Task: estimate the WC result for HgCdZn<sub>2</sub>S<sub>3</sub>Se (Amm2) (+0.75% biaxial strain in the (100) plane).
Answer: computed minimum direct band gap 0.416 eV

Q: What does HSEsol give for sodium zinc arsenate (I-4)?
A: The computed minimum direct band gap is 5.124 eV.

Task: estimate the DSH result for BiYNa<sub>2</sub>Te<sub>4</sub> (P2/m) (+1% biaxial strain in the (100) plane).
Answer: computed minimum direct band gap 2.206 eV

Q: What does LDA give for Zn<sub>2</sub>OS (I-42d) (-3.6% biaxial strain in the (100) plane)?
A: The computed minimum direct band gap is 1.093 eV.

Q: What does PBEsol give for NaKCs<sub>2</sub>OI<sub>2</sub> (Immm) (+2.4% biaxial strain in the (001) plane)?
A: The computed minimum direct band gap is 1.520 eV.

Task: estimate the DD-r²SCANH result for Pt<sub>3</sub>PdTi<sub>4</sub>Ge<sub>4</sub> (P-43m).
Answer: computed minimum direct band gap 1.321 eV

Q: What does HSE06 give for Mo<sub>2</sub>SrBaO<sub>8</sub> (Pm) (+0.8% biaxial strain in the (100) plane)?
A: The computed minimum direct band gap is 5.679 eV, the elastic strain energy is 0.320 meV per atom and the average in-plane normal stress (+ tensile, − compressive) is 0.403 GPa.
Measurements on Mo2SrBaO8 (alloy, I41/a) find a band gap of 4.71 eV (nanostructure, UV-visible absorption).

Q: What does PBEsol give for HfGa<sub>2</sub>MgO<sub>6</sub> (R3)?
A: The computed minimum direct band gap is 3.655 eV.

Task: estimate the HSEsol result for RuNbSb half-Heusler (-3.6% biaxial strain in the (001) plane, other dimensions held).
Answer: computed minimum direct band gap 2.135 eV

Task: estimate the r2SCAN result for Rb2NaInF6 (I4/m) (+2.4% biaxial strain in the (110) plane) (remark: doubtful).
Answer: computed minimum direct band gap 6.329 eV

Task: estimate the HSE06 result for SiTe2 (I-42d).
Answer: computed minimum direct band gap 2.245 eV

Task: estimate the HSE06 result for HfMg<sub>2</sub>O<sub>4</sub> (C2/m) (-0.75% biaxial strain in the (100) plane).
Answer: computed minimum direct band gap 5.571 eV

Q: What does HSE06+D3(BJ) give for LaIn<sub>2</sub>BiTe<sub>6</sub> (Cm)?
A: The computed minimum direct band gap is 1.165 eV.

Q: What does LC-ωPBE give for AlLiC (F-43m)?
A: The computed minimum direct band gap is 9.444 eV.

Q: What does PBEsol give for zinc blende Si<sub>0.5</sub>Ge<sub>0.5</sub> (-1.2% biaxial strain in the (110) plane)?
A: The computed minimum direct band gap is 1.717 eV.

Task: estimate the HSE06+D3(BJ) result for selenium (C2/m) (at 1 GPa).
Answer: computed minimum direct band gap 0.848 eV
Experiment gives Se (P3221) at ambient pressure a smallest direct gap of 1.95 eV (at an unstated temperature).